hexagonal ZnLaGe (space group P$\bar{6}$m2) by r2SCAN meta-GGA => a 4.267 Å, length of lattice vector c 4.418 Å, crystal density 6.601 g/cm^3, nearest-neighbor distance averaged over all atoms 2.745 Å, average nearest-neighbor distance around Ge (CN = 3) 2.464 Å
tetragonal HgAg$_2$GeS$_4$ (space group I$\bar{4}$2m) by MACE-MPA-0 (machine-learned potential) => formation enthalpy -0.2 eV atom⁻¹
rhombohedral AlBAs$_2$ (space group R3m), +2% biaxial strain parallel to (0001), zero out-of-plane strain by TPSS => computed direct band gap 0.423 eV
orthorhombic H$_2$HgNCl (space group Pmma), under uniaxial strain of +0.5% in the [010] direction by evGW@r2SCAN => computed bandgap 5.5 eV
orthorhombic sulfur (space group Cmme) by rev-vdW-DF2 => lowest Γ-point phonon frequency excluding acoustic modes (imaginary reported as negative) 77.64 cm-1
orthorhombic Mg$_2$Cd$_2$S$_3$Se (space group Amm2) by r2SCAN meta-GGA => mean atomic volume 25 Å³/atom
spinel magnesium orthogermanate by DFT (PBEsol) => ε(0) 9
rhombohedral GaIn$_3$SbAs$_3$ (space group R3m) by LC-ωPBE+SOC => computed direct band gap 4.732 eV
Cu2Al3 (space group P-3m1), +1.2% shear strain between [11-20] and [0001] by DFT (PBEsol) (remark: without LO-TO splitting) => maximum zone-center phonon frequency (no LO-TO splitting) 356 cm-1
rhombohedral SnMgTe$_2$ (space group R$\bar{3}$m), under 1.5 GPa by DFT (PBEsol) => density of states within about 0.2 eV of the Fermi energy 0.033 states/eV per atom
MgMo2Se4 (space group Fd-3m) by r2SCAN meta-GGA (remark: not the ground state) => net magnetic moment μ 0.9 μ_B/atom
rhombohedral Zn$_4$BeS$_3$Te$_2$ (space group R3m) by HSE06 hybrid DFT => lowest Γ-point phonon frequency excluding acoustic modes (imaginary reported as negative) 35.44 cm-1
tetragonal ScMg$_2$Ge (space group P4/mmm) by PET-OMat-S (machine-learned potential) => lowest Γ-point phonon frequency excluding acoustic modes (imaginary reported as negative) 136.7 cm-1
wolframite-type ScTaO4 (space group P2/c) by evGW@r2SCAN => computed bandgap 6.8 eV
AgAl3 (space group C2/c) by AM05 => density of states within about 0.2 eV of the Fermi energy 0.355 states/eV per atom
Y2MoO2 (space group I4/mmm) by HSE06 hybrid DFT (remark: not the ground state; without LO-TO splitting) => maximum zone-center phonon frequency (no LO-TO splitting) 522 cm-1
L12 Pd$_3$Co by v2-sregTM => density of states within about 0.4 eV of the Fermi energy 1.440 states/eV per atom, DOS spin polarization near E$_F$ -66.45 %, largest local magnetic moment (spin contribution) 2.134 μB; vs expt.: Pd3Co (phase not stated): ordered moment 1.92 μB (for Co, neutron diffraction)
tetragonal HgW$_8$ (space group I4/mmm), under uniaxial strain of +3.6% in the [001] direction by r2SCAN meta-GGA => lowest Γ-point phonon frequency excluding acoustic modes (imaginary reported as negative) 54.89 cm-1
orthorhombic K$_4$IBrCl$_2$F$_4$ (space group Amm2) by LAK (remark: doubtful: it includes the strain energy of another functional's geometry) => ΔE$_{mix}$ vs. I4mm K$_2$BrClF$_2$ and I4mm K$_2$IClF$_2$ -1.444 meV atom⁻¹
rhombohedral Al$_4$CuCaGe$_2$ (space group R$\bar{3}$m) by PET-OMat-S (machine-learned potential) => c$_{44}$ 38.37 GPa, ν$_{VRH}$ 0.247, longitudinal wave velocity of the polycrystalline aggregate 5.570 km s⁻¹, v$_t$ (polycrystal) 3.229 km s⁻¹, Debye temperature Θ$_D$ from the average sound velocity 395.6 K
tetragonal CuKH$_2$ (space group I$\bar{4}$2d) by DFT (PBEsol) (remark: doubtful) => electron effective mass 0.40 m_e
AlB2-type zirconium diboride, (10$\bar{1}$0) plane strained biaxially by -0.5% by SCAN => mean atomic volume 10 Å³/atom; vs expt.: unstrained ZrB2 (P6/mmm): volume 10.18 Å³/atom (diffraction)
monoclinic Sr$_2$Sb$_2$O$_5$ (space group C2/m) by DFT (PBEsol) => B$_0$ 46 GPa
Ga5P4Sb (space group Imm2) by DFT (PBEsol) => formation enthalpy -0.3 eV atom⁻¹
1T-palladium diselenide, under 20 GPa by rev-vdW-DF2 => lowest Γ-point phonon frequency excluding acoustic modes (imaginary reported as negative) 135.2 cm-1
monoclinic Sb$_3$InSe$_2$S$_2$Te$_2$ (space group Cm), using the Sb$_3$GaSe$_2$S$_2$Te$_2$ cell parameters by TASK => computed bandgap 0.9 eV
trigonal Ta$_5$ZrC$_6$ (space group P$\bar{3}$m1) by PET-OMat-S (machine-learned potential) (remark: without LO-TO splitting) => maximum zone-center phonon frequency (no LO-TO splitting) 667 cm-1
RbK3Na4S4 (space group I4mm) by MACE-MPA-0 (machine-learned potential) => B$_0$ 25 GPa
orthorhombic ZnCuRhMg (space group Pmmm) by DFT (PBEsol) (remark: without LO-TO splitting) => maximum zone-center phonon frequency (no LO-TO splitting) 327 cm-1
cubic GaAgFr$_2$F$_6$ (space group Fm$\bar{3}$m) by HSE06 hybrid DFT => computed bandgap 4.8 eV
orthorhombic NiPtSi$_2$ (space group Pmc2$_1$), using the CoNiSi$_2$ cell parameters by DFT (PBEsol) => resistivity ρ at 300 K 16 μΩ-cm
triclinic Pt$_2$Te$_2$ClF$_3$ (space group P1) by GAM (remark: doubtful: it includes the strain energy of another functional's geometry) => formation enthalpy -1.1 eV atom⁻¹